Cd4SeSTe2 in Aem2; PBEsol; G_H: 15.15 GPa; Young's modulus (Voigt–Reuss–Hill average): 41.15 GPa; Poisson's ratio (Hill): 0.358; polycrystalline P-wave velocity: 3.490 km/s; v_t (polycrystal): 1.641 km/s
rhombohedral BSe in R-3m, 1 GPa; HSE06+D3; calculated band-gap energy: 2.61 eV
NaLi2Rh3S6 in R-3; vdW-DF-cx (remark: doubtful); m_e*: 0.40 m_e
monoclinic SnCuLiTe3 in P2_1/m; PET-OMAD-S (machine-learned potential); lowest Γ-point phonon frequency excluding acoustic modes (imaginary reported as negative): 17.21 cm⁻¹
trigonal BiLa3Se2 in P-3m1, 1 GPa; vdW-DF2; average volume per atom: 33.3 Å^3/atom
tetragonal Au2InSb in P4/mmm, under uniaxial strain of +1% in the [100] direction; LDA; electronic DOS in a window of about ±0.2 eV centered on the Fermi energy: 0.406 states/eV per atom; Fermi velocity averaged over the Fermi surface: 10.49 10⁵ m/s
SnCd6Se5Te2 in R3m; HSE06; calculated band-gap energy: 1.01 eV
tetragonal Ir2Si in I4/mmm, at the lattice parameters of Pt2Si; LDA (VWN); electronic DOS in a window of about ±0.2 eV centered on the Fermi energy: 0.850 states/eV per atom; Fermi velocity averaged over the Fermi surface: 6.354 10⁵ m/s
KSe3 in C2; PBEsol; cell parameter a: 12.59 angstrom; unit cell dimension b: 6.279 angstrom; lattice constant c: 6.407 angstrom; volumetric mass density: 3.621 g/cm3; average nearest-neighbor distance ⟨d_NN⟩: 2.584 angstrom; conventional unit cell angle β: 91.56 deg
orthorhombic Sr2B2O5 in Immm; r²SCAN; average volume per atom: 15.8 Å^3/atom [observed: Sr2B2O5 (P21/c): volume = 13.58 Å³/atom (diffraction)]
rhombohedral Y4SeTe2 in R-3m; r²SCAN; stiffness matrix element C33: 101.6 GPa; stiffness matrix element C44: 41.69 GPa; Poisson's ratio (Hill): 0.276; polycrystalline P-wave velocity: 4.284 km/s; v_t (polycrystal): 2.384 km/s; Debye temperature from elastic constants: 257.0 K
tetragonal CuCo6Ta in P4/mmm, under uniaxial strain of +1% in the [001] direction; PBEsol; average volume per atom: 11.3 Å^3/atom